Calculated properties

PBE+U gives TlTiV$_{2}$F$_{10}$ (#43) a volume of 15.6 Å³/atom. PBE predicts that InMnBr$_{3}$ (#160) (remark: not the ground state) has a magnetic moment of 1.00 μB/atom. PBE gives Hf$_{2}$Sb (#129) a density of 11.96 g/cm³, a mean distance to the nearest neighbour of 2.901 Å, a lattice constant a of 4.092 Å, a lattice constant c of 7.942 Å and a mean distance from the Hf site to its first shell of neighbours of 3.165 Å. PBEsol predicts that 39R-SiC (#160) (biaxially strained by -1.5% in the (11-20) plane) has an energy relative to the unstrained cell of 8.326 meV/atom and a mean in-plane stress, positive in tension of -8.495 GPa. PBEsol gives Zn6S3SeTe2 (P3m1) a volume of 22.6 Å³/atom. PBE predicts that Ce$_{2}$SnPbO$_{6}$ (#146) (remark: doubtful: it includes the strain energy of another functional's geometry) has a formation energy of -2.42 eV/atom. r2SCAN+D3(BJ) gives ordered WSe$_{1.5}$S$_{0.5}$ (#8) (biaxially strained by +2.4% in the (001) plane) a lattice constant a of 11.59 Å, a lattice constant b of 6.689 Å, a lattice constant c of 7.462 Å, a density of 8.516 g/cm³, a mean distance to the nearest neighbour of 2.482 Å and a shortest distance from W to its first shell of neighbours of 2.419 Å. r2SCAN gives PbCd3Se4 (R3m) a volume of 31.3 Å³/atom. r2SCAN0 predicts that MgScGaO$_{4}$ (#160) (+4.5% strain applied along the [0001] axis) has a theoretical smallest direct gap of 5.606 eV. SevenNet-0 (machine-learned potential) gives GaSn (Imm2) a volume of 24.1 Å³/atom. PBEsol gives Fe$_{3}$Pt$_{4}$Ni$_{5}$ (#47) (-1.2% strain applied along the [001] axis) a lattice constant a of 3.646 Å, a lattice constant b of 3.711 Å, a lattice constant c of 10.92 Å, a density of 13.96 g/cm³, a mean distance to the nearest neighbour of 2.548 Å and a shortest distance from Pt to its first shell of neighbours of 2.535 Å. r2SCAN gives Zr$_{2}$N$_{2}$O (#139) an elastic Debye temperature of 400.3 K. PBE+D3 predicts that a nanosheet of As$_{2}$Te$_{3}$ (remark: without LO-TO splitting) has a highest zone-center phonon of 203 cm-1. r2SCAN predicts that YSc4N5 (R-3m) has an electron effective mass of 0.22 m_e. r2SCAN predicts that CaYCr2O6 (Pmn21) has a magnetic moment of 0.50 μB/atom. GFN1-xTB (tight binding) predicts that ordered Si$_{0.5}$Sn$_{0.5}$ (#69) (remark: doubtful: it relaxed to a cell whose proportions differ from the given one's by over 8%; without LO-TO splitting) has a highest zone-center phonon of 497 cm-1. PBE predicts that CaCoOS (#47) has a volume of 16.7 Å³/atom. SevenNet-0 (machine-learned potential) predicts that monoclinic HfO$_{2}$ has an elastic Debye temperature of 439.6 K. In the lab, it shows a Debye temperature of 484 K (polycrystal, from elastic constants, from sonic-resonance elastic moduli). r2SCAN predicts that GaP (#216) (fixed GaAs cell) has a mean distance to the nearest neighbour of 2.454 Å and a mean distance from the P site to its 4 nearest neighbours of 2.454 Å. LDA gives cubic CdS (#216) a shear modulus (Hill average) of 18.74 GPa, a Young's modulus (Hill average) of 51.56 GPa, an elastic constant C11 of 82.67 GPa, an elastic constant C12 of 62.11 GPa and an elastic constant C44 of 28.01 GPa. Experiment gives CdS (P63mc) a shear modulus of 15 GPa. Experiment gives CdS (hexagonal, P63mc) a Young's modulus of 42 GPa (polycrystal, 293 K). PBE predicts that AlB$_{5}$N$_{6}$ (#156) has a volume of 6.7 Å³/atom. PBEsol predicts that A-La$_{2}$O$_{3}$ (+3% strain applied along the [11-20] axis) has a volume of 16.0 Å³/atom. When unstrained La2O3 (Ia-3) is measured, the volume is 18.62 Å³/atom (diffraction). r2SCAN gives CrMoO$_{6}$ (#123) a magnetic moment of 0.01 μB/atom. PBE+U gives GdPt3Si (P4/nmm) a magnetic moment of 0.00 μB/atom.